{"formula": "CdCl2-type nickel dichloride", "sg": "R-3m, no. 166", "xc": "BLYP", "remark": "it relaxed far from the starting structure", "ΔEf [eV per atom]": -0.7, "observed": "formation enthalpy = -305.5 kJ/mol (CdCl2 type)"}
{"formula": "spinel manganese thiochromite", "sg": "Fd-3m, no. 227", "xc": "PBE+U", "local spin moment on Mn [μB]": 4.31, "local spin moment on Cr [μB]": 3.01, "observed": "ordered moment = 4.7 μB (for Mn, at 4.2 K, by neutron diffraction), ordered moment = 3 μB (powder, for Cr, 4.2 K, neutron diffraction)"}
{"formula": "monoclinic rhodium silicide", "sg": "P2_1/c, no. 14", "xc": "PBE", "atomic volume [A^3/atom]": 13, "observed": "volume = 13.04 Å³/atom (diffraction)"}
{"formula": "tetragonal diiron arsenide", "sg": "P4/nmm, no. 129", "xc": "r²SCAN", "isotropic shear modulus [GPa]": 33.6, "Young's modulus (isotropic average) [GPa]": 91.4, "Poisson's ratio (polycrystalline average)": 0.357, "single-crystal elastic constant C11 [GPa]": 147, "single-crystal elastic constant C12 [GPa]": 73.6, "single-crystal elastic constant C13 [GPa]": 84.4}
{"formula": "InNbO4", "sg": "P2/c", "xc": "SCAN", "incompressibility [GPa]": 180, "observed": "bulk modulus = 179 GPa (wolframite)"}
{"formula": "Ba4Ge3S9Cl2", "sg": "P63", "xc": "RPBE", "atomic volume [A^3/atom]": 31, "observed": "volume = 27.96 Å³/atom (293 K, diffraction)"}
{"formula": "YAl2", "sg": "Fd-3m", "xc": "optB86b-vdW", "atomic volume [A^3/atom]": 20}
{"formula": "CoP", "sg": "Pnma", "xc": "PBEsol", "isotropic shear modulus [GPa]": 121, "Young's modulus (isotropic average) [GPa]": 307, "Poisson's ratio (polycrystalline average)": 0.269, "single-crystal elastic constant C11 [GPa]": 392, "single-crystal elastic constant C12 [GPa]": 162, "single-crystal elastic constant C13 [GPa]": 133}
{"formula": "HoRh", "sg": "Pm-3m", "xc": "LAK", "remark": "4f moments left out", "local spin moment on Rh [μB]": 0.00}
{"formula": "hexagonal Ti2InC", "sg": "P6_3/mmc, no. 194", "xc": "optB86b-vdW", "incompressibility [GPa]": 136, "observed": "bulk modulus = 148 GPa (MAX phase)"}
{"formula": "KSb", "sg": "P21/c", "xc": "LDA", "atomic volume [A^3/atom]": 35, "observed": "volume = 37.39 Å³/atom (diffraction)"}
{"formula": "franklinite (ZFO)", "xc": "PBE0", "remark": "the highest of several", "zone-center LO phonon frequency [cm-1]": 647}
{"formula": "ilmenite (ferrous titanate)", "xc": "BEEF-vdW, with its ensemble's spread", "ΔEf [eV per atom]": -2.2, "observed": "formation enthalpy = -297.9 kcal/mol (ilmenite, 298 K)"}
{"formula": "rock-salt europium monosulfide", "sg": "Fm-3m, no. 225", "xc": "PBEsol", "isotropic shear modulus [GPa]": 44.4, "Young's modulus (isotropic average) [GPa]": 107, "Poisson's ratio (polycrystalline average)": 0.205, "single-crystal elastic constant C11 [GPa]": 164, "single-crystal elastic constant C12 [GPa]": 8.9, "single-crystal elastic constant C13 [GPa]": 8.9, "observed": "C11 = 131 GPa (cubic, 77 K), C12 = 11 GPa (cubic, 77 K)"}
{"formula": "cubic zirconium oxide", "xc": "LDA", "ΔEf [eV per atom]": -3.8, "observed": "ZrO2 (P21/c): formation enthalpy = -1101 kJ/mol (at 298.15 K)"}
{"formula": "hexagonal TaMn2", "sg": "P6_3/mmc, no. 194", "xc": "r²SCAN", "remark": "in its own antiferromagnetic order", "net spin moment [Bohr magnetons per atom]": 0.0}
{"formula": "ErPt2", "sg": "Fd-3m", "xc": "AM05", "atomic volume [A^3/atom]": 18, "observed": "volume = 18.11 Å³/atom (diffraction)"}
{"formula": "rock-salt AgCl", "sg": "Fm-3m", "xc": "r2SCAN0", "single-crystal elastic constant C33 [GPa]": 68.4, "single-crystal elastic constant C44 [GPa]": 7.0, "single-crystal elastic constant C66 [GPa]": 7.0, "observed": "C44 = 6.2 GPa (295 K)"}
{"formula": "orthorhombic Eu3In2P4", "sg": "Pnnm, no. 58", "xc": "revPBE", "unit cell dimension a [Å]": 6.721, "lattice parameter b [Å]": 16.111, "c-axis lattice parameter [Å]": 4.334, "observed": "a = 6.699, b = 16.097, c = 4.271 Å (90 K, diffraction, on the paper's own axes)"}
{"formula": "hexagonal YGa2", "sg": "P6/mmm, no. 191", "xc": "r2SCAN+rVV10", "ΔEf [eV per atom]": -0.8, "observed": "formation enthalpy = -204 kJ/mol, or -0.706 eV per atom (give or take 0.024, by direct synthesis calorimetry)"}
{"formula": "tetragonal Re2Al", "sg": "I4/mmm, no. 139", "xc": "optB88-vdW", "unit cell dimension a [Å]": 2.997, "c-axis lattice parameter [Å]": 9.664, "observed": "a = 2.98, c = 9.58 Å (powder)"}
{"formula": "α-bismuth trioxide", "sg": "P2_1/c, no. 14", "xc": "vdW-DF3-opt2", "ΔEf [eV per atom]": -1.4, "observed": "formation enthalpy = -574 kJ/mol, or -1.19 eV/atom (monoclinic, 298 K)"}
{"formula": "tetragonal Ta5Ge3", "sg": "I4/mcm, no. 140", "xc": "vdW-DF3-opt2", "ΔEf [eV per atom]": -0.4}
{"formula": "luberoite (Pt5Se4)", "xc": "MACE-MPA-0 (a learned potential that was trained on PBE), at its own relaxed structure and not DFT's", "atomic volume [A^3/atom]": 19, "observed": "volume = 18.35 Å³/atom (diffraction)"}
{"formula": "rock-salt praseodymium arsenide", "xc": "PBE+D3", "ΔEf [eV per atom]": -1.5, "observed": "formation enthalpy = -73.4 kcal/mol (NaCl structure)"}
{"formula": "rhombohedral Na2Mg(CO3)2", "sg": "R-3, no. 148", "xc": "r2SCAN0", "incompressibility [GPa]": 79, "observed": "bulk modulus = 71.1 GPa (single crystal, synchrotron single-crystal XRD in a diamond-anvil cell to 13.7 GPa)"}
{"formula": "kagome-staircase nickel orthovanadate", "xc": "BLYP", "atomic volume [A^3/atom]": 11, "observed": "volume = 10.65 Å³/atom (diffraction)"}
{"formula": "Mn2Al3Si3O11(OH)3", "sg": "P21/m", "xc": "AM05", "calculated direct band gap [eV]": 2.30}
{"formula": "danburite (CaSi2B2O8)", "xc": "HSEsol", "unit cell dimension a [Å]": 7.998, "lattice parameter b [Å]": 7.687, "c-axis lattice parameter [Å]": 8.718, "observed": "a = 8.037, b = 7.722, c = 8.757 Å (298 K, diffraction, on the paper's own axes)"}
{"formula": "tetragonal hafnium germanate", "sg": "I4_1/a, no. 88", "xc": "revPBE+D3", "ΔEf [eV per atom]": -2.5}
{"formula": "orthorhombic lithium perchlorate", "sg": "Pnma, no. 62", "xc": "BLYP", "ΔEf [eV per atom]": -0.4, "observed": "formation enthalpy = -381 kJ/mol (298.15 K)"}
{"formula": "orthorhombic zirconium triiodide", "sg": "Pmmn, no. 59", "xc": "HSE06", "atomic volume [A^3/atom]": 46, "observed": "ZrI3 (P63/mcm): volume = 37.78 Å³/atom (diffraction)"}